Simulation summary

With r2SCAN, we obtain for NbGa2 [I41/amd] a computed energy gap of 0.00 eV.
Calculations on Ag6O7Si2 [P2/c] with HSE06 yield a computed energy gap of 1.45 eV.
With HSE06, we obtain for K2Li2O4Si [P-1] a computed energy gap of 5.90 eV.
Calculations on Ruddlesden-Popper Ba2O4Pb with HSE06 yield a computed energy gap of 2.43 eV. When it is measured, the band gap is 1.7 eV (tetragonal, powder).